Task: estimate the CHGNet 0.3.0 (machine-learned potential) result for RuO2 in P42/mnm.
Answer: volume 10.8 Å³/atom
Measurements on RuO2 (P42/mnm) find a volume of 10.45 Å³/atom (diffraction).

Task: estimate the HSE06 hybrid DFT result for CrLiSe2 in #160.
Answer: volume 20.1 Å³/atom

Task: estimate the Tersoff (force field) result for GeSi3 in #187 (-3% (0001) biaxial strain).
Answer: volume 19.7 Å³/atom

Q: What does r2SCAN meta-GGA give for CuW5 in #65?
A: The volume is 15.4 Å³/atom.